| Formula | Symmetry | Case | Theory | Result | experimental value |
|---|---|---|---|---|---|
| BeSiN2 | P-6m2 | - | r²SCAN | lattice parameter a 2.907 Å; unit-cell edge length c 5.199 Å; calculated density 2.842 g/cc; mean distance to the closest neighbouring atom 1.678 Å | BeSiN2 (wurtzite, P63mc): density = 3.24 g/cm³ (X-ray density) |
| Fe$_{2}$O$_{3}$ | No. 167 | - | PBE | lattice parameter a 4.784 Å; unit-cell edge length c 13.32 Å; calculated density 6.024 g/cc; mean distance to the closest neighbouring atom 1.898 Å; shortest Fe–X distance (X in the first shell) 1.898 Å; d$_{max}$ from Fe to its first coordination shell 1.967 Å | a = 5.03, c = 13.76 Å (hematite, powder, natural mineral in iron ore, XRD Rietveld refinement), density = 5.2 g/cm³ (hematite, 298 K) |
| Sn$_{3}$Ge$_{3}$N$_{8}$ | No. 6 | -1% (001) biaxial strain | PBEsol | lattice parameter a 8.186 Å; cell length b 3.210 Å; unit-cell edge length c 8.478 Å; calculated density 5.800 g/cc; mean distance to the closest neighbouring atom 1.892 Å; shortest Ge–X distance (X in the first shell) 1.825 Å | - |
| 1T-HfSe$_{2}$ | No. 164 | -1.5% (0001) biaxial strain | PBE+D3(BJ) | lattice parameter a 3.660 Å; unit-cell edge length c 6.100 Å; calculated density 7.894 g/cc; mean distance to the closest neighbouring atom 2.658 Å; shortest Se–X distance (X in the first shell) 2.658 Å; d$_{max}$ from Se to its first coordination shell 2.658 Å | unstrained HfSe2 (P-3m1): a = 3.75, c = 6.16 Å (X-ray diffraction), density = 7.46 g/cm³ |
| D022 NbGa$_{3}$ | - | - | PBEsol | lattice parameter a 3.781 Å; unit-cell edge length c 8.689 Å; calculated density 8.075 g/cc; mean distance to the closest neighbouring atom 2.674 Å | a = 3.79, c = 8.731 Å (D022) |
| NiCu$_{5}$ | No. 12 | -2% (001) biaxial strain | r²SCAN | lattice parameter a 4.268 Å; cell length b 7.403 Å; unit-cell edge length c 4.393 Å; calculated density 9.495 g/cc; mean distance to the closest neighbouring atom 2.459 Å; shortest Ni–X distance (X in the first shell) 2.466 Å | - |
| Ge$_{9}$Si$_{7}$ | No. 156 | - | PBE | lattice parameter a 3.966 Å; unit-cell edge length c 26.01 Å; calculated density 3.985 g/cc; mean distance to the closest neighbouring atom 2.413 Å; shortest Si–X distance (X in the first shell) 2.356 Å; d$_{max}$ from Si to its first coordination shell 2.447 Å | - |
| SnSi9 | I-4m2 | - | PBEsol | lattice parameter a 3.918 Å; unit-cell edge length c 27.75 Å; calculated density 2.896 g/cc; mean distance to the closest neighbouring atom 2.383 Å; shortest Si–X distance (X in the first shell) 2.360 Å; d$_{max}$ from Si to its first coordination shell 2.536 Å | - |
| SnGe$_{2}$Si$_{3}$N$_{8}$ | No. 6 | - | PBE | lattice parameter a 7.861 Å; cell length b 3.069 Å; unit-cell edge length c 7.996 Å; calculated density 4.484 g/cc; mean distance to the closest neighbouring atom 1.793 Å; lattice angle β of the conventional cell 117.9 ° | - |
| VPO5 | C2/m | - | PBEsol | lattice parameter a 8.893 Å; cell length b 6.203 Å; unit-cell edge length c 6.202 Å; calculated density 3.249 g/cc; mean distance to the closest neighbouring atom 1.551 Å; lattice angle β of the conventional cell 104.7 ° | - |
| Lu$_{2}$ScIn$_{9}$ | No. 164 | - | PBE | lattice parameter a 6.474 Å; unit-cell edge length c 8.000 Å; calculated density 8.167 g/cc; mean distance to the closest neighbouring atom 3.225 Å | - |
| Sc$_{4}$AlInN$_{6}$ | No. 12 | -0.5% strain applied along the [010] axis | PBEsol | lattice parameter a 5.474 Å; cell length b 9.321 Å; unit-cell edge length c 5.466 Å; calculated density 5.128 g/cc; mean distance to the closest neighbouring atom 2.158 Å; shortest N–X distance (X in the first shell) 2.072 Å | - |
| gamma′-TiCo$_{3}$ | - | - | PBEsol | lattice parameter a 3.543 Å; calculated density 8.391 g/cc; mean distance to the closest neighbouring atom 2.505 Å; shortest Ti–X distance (X in the first shell) 2.505 Å; d$_{max}$ from Ti to its first coordination shell 2.505 Å | a = 3.614 Å (diffraction) |
| TaMnB$_{4}$ | No. 186 | antiferromagnetic order between adjacent (0001) planes | PBEsol | lattice parameter a 2.990 Å; unit-cell edge length c 13.40 Å; calculated density 8.931 g/cc; mean distance to the closest neighbouring atom 1.906 Å | - |
| Pt2GeSi | Pmn21 | -3% biaxial strain in the (001) plane | PBE | lattice parameter a 3.546 Å; cell length b 5.629 Å; unit-cell edge length c 6.278 Å; calculated density 13.01 g/cc; mean distance to the closest neighbouring atom 2.463 Å; shortest Si–X distance (X in the first shell) 2.428 Å | - |
| SrMg$_{2}$N$_{2}$ | No. 164 | -2.4% (0001) biaxial strain | PBE | lattice parameter a 3.552 Å; unit-cell edge length c 6.484 Å; calculated density 3.849 g/cc; mean distance to the closest neighbouring atom 2.250 Å; shortest N–X distance (X in the first shell) 2.129 Å; d$_{max}$ from N to its first coordination shell 2.292 Å | unstrained SrMg2N2 (P-3m1): a = 3.622, c = 6.359 Å |
| Ba2ZrTiO6 | P4/mmm | - | PBE | lattice parameter a 5.823 Å; unit-cell edge length c 4.154 Å; calculated density 6.009 g/cc; mean distance to the closest neighbouring atom 2.203 Å; shortest Ti–X distance (X in the first shell) 1.995 Å; d$_{max}$ from Ti to its first coordination shell 2.077 Å | - |
| Zn2SSe | R3m | +2.25% uniaxial strain along [1-100] | PBE | lattice parameter a 4.006 Å; unit-cell edge length c 19.27 Å; calculated density 4.566 g/cc; mean distance to the closest neighbouring atom 2.390 Å; shortest Zn–X distance (X in the first shell) 2.355 Å; d$_{max}$ from Zn to its first coordination shell 2.480 Å | - |
| Cs2AuTlI6 | P4/mmm | at 4 GPa | r²SCAN | lattice parameter a 5.764 Å; unit-cell edge length c 11.38 Å; calculated density 6.274 g/cc; mean distance to the closest neighbouring atom 3.057 Å; shortest Au–X distance (X in the first shell) 2.735 Å; d$_{max}$ from Au to its first coordination shell 2.735 Å | - |
| ScInO$_{3}$ | No. 155 | - | PBEsol | lattice parameter a 5.408 Å; unit-cell edge length c 14.47 Å; calculated density 5.649 g/cc; mean distance to the closest neighbouring atom 2.096 Å; shortest O–X distance (X in the first shell) 2.070 Å; d$_{max}$ from O to its first coordination shell 2.269 Å | - |
| SiSe2 | P3121 | -1% biaxial strain in the (0001) plane | PBEsol | lattice parameter a 5.909 Å; unit-cell edge length c 7.208 Å; calculated density 4.253 g/cc; mean distance to the closest neighbouring atom 2.303 Å; shortest Se–X distance (X in the first shell) 2.303 Å; d$_{max}$ from Se to its first coordination shell 2.304 Å | unstrained SiSe2 (Ibam): density = 3.65 g/cm³ |
| Bi2Te3-type In$_{2}$Te$_{3}$ | - | - | r²SCAN+D3(BJ) | lattice parameter a 4.271 Å; unit-cell edge length c 29.30 Å; calculated density 6.592 g/cc; mean distance to the closest neighbouring atom 2.933 Å | a = 4.27, c = 29.65 Å (tetradymite type, high-pressure phase); In2Te3 (F-43m): density = 5.8 g/cm³ |
| K$_{2}$SeBr$_{6}$ | No. 225 | -2% strain applied along the [111] axis | r²SCAN | lattice parameter a 10.46 Å; calculated density 3.698 g/cc; mean distance to the closest neighbouring atom 2.817 Å; shortest Br–X distance (X in the first shell) 2.576 Å; d$_{max}$ from Br to its first coordination shell 2.576 Å; average Poisson strain 0.507 % | unstrained K2SeBr6 (K2PtCl6 type, Fm-3m): a = 10.36 Å |
| In$_{7}$GaTe$_{4}$Se$_{4}$ | No. 6 | +1% strain applied along the [100] axis | r²SCAN+D3(BJ) | lattice parameter a 7.238 Å; cell length b 4.132 Å; unit-cell edge length c 17.27 Å; calculated density 5.464 g/cc; mean distance to the closest neighbouring atom 2.686 Å; shortest Ga–X distance (X in the first shell) 2.516 Å | - |
| SrCaF$_{4}$ | No. 166 | +1.5% (0001) biaxial strain | PBEsol | lattice parameter a 4.020 Å; unit-cell edge length c 19.05 Å; calculated density 3.806 g/cc; mean distance to the closest neighbouring atom 2.378 Å; shortest Ca–X distance (X in the first shell) 2.314 Å; d$_{max}$ from Ca to its first coordination shell 2.425 Å | - |
| Be$_{3}$ZnO$_{4}$ | No. 38 | - | PBE | lattice parameter a 2.799 Å; cell length b 6.794 Å; unit-cell edge length c 7.273 Å; calculated density 3.756 g/cc; mean distance to the closest neighbouring atom 1.669 Å; shortest Zn–X distance (X in the first shell) 1.897 Å | - |
| NiFe | No. 69 | +2% strain applied along the [100] axis | PBEsol | lattice parameter a 5.016 Å; cell length b 6.931 Å; unit-cell edge length c 10.02 Å; calculated density 8.738 g/cc; mean distance to the closest neighbouring atom 2.451 Å; shortest Fe–X distance (X in the first shell) 2.442 Å | unstrained NiFe (tetrataenite, P4/mmm): density = 8.28 g/cm³ |
| Er$_{2}$NiAl$_{6}$Si$_{4}$ | No. 166 | - | PBE | lattice parameter a 4.104 Å; unit-cell edge length c 50.13 Å | - |
| InB$_{7}$N$_{8}$ | No. 38 | at a pressure of 1 GPa | rev-vdW-DF2 | lattice parameter a 2.592 Å; cell length b 12.83 Å; unit-cell edge length c 9.358 Å; calculated density 3.229 g/cc; mean distance to the closest neighbouring atom 1.480 Å; shortest N–X distance (X in the first shell) 1.348 Å | - |
| Ru$_{4}$Co$_{3}$ | No. 146 | at a pressure of 10 GPa | PBE | lattice parameter a 6.807 Å; unit-cell edge length c 6.281 Å; calculated density 11.48 g/cc; mean distance to the closest neighbouring atom 2.513 Å; average nearest-neighbor distance at the 12-coordinate Ru site 2.578 Å | - |
| NaI | Fm-3m | -1.5% uniaxial strain along [111] | PBEsol | lattice parameter a 6.387 Å; calculated density 3.822 g/cc; mean distance to the closest neighbouring atom 3.193 Å; shortest I–X distance (X in the first shell) 3.193 Å; d$_{max}$ from I to its first coordination shell 3.193 Å; average Poisson strain 0.500 % | NaI (Fm-3m): density = 3.67 g/cm³ (undoped); unstrained NaI (Fm-3m): a = 6.46 Å (300 K) |
| ScGaAl2N4 | P3m1 | -1.5% biaxial strain in the (0001) plane | PBEsol | lattice parameter a 3.166 Å; unit-cell edge length c 10.48 Å; calculated density 4.100 g/cc; mean distance to the closest neighbouring atom 1.917 Å; shortest Ga–X distance (X in the first shell) 1.938 Å; d$_{max}$ from Ga to its first coordination shell 1.965 Å | - |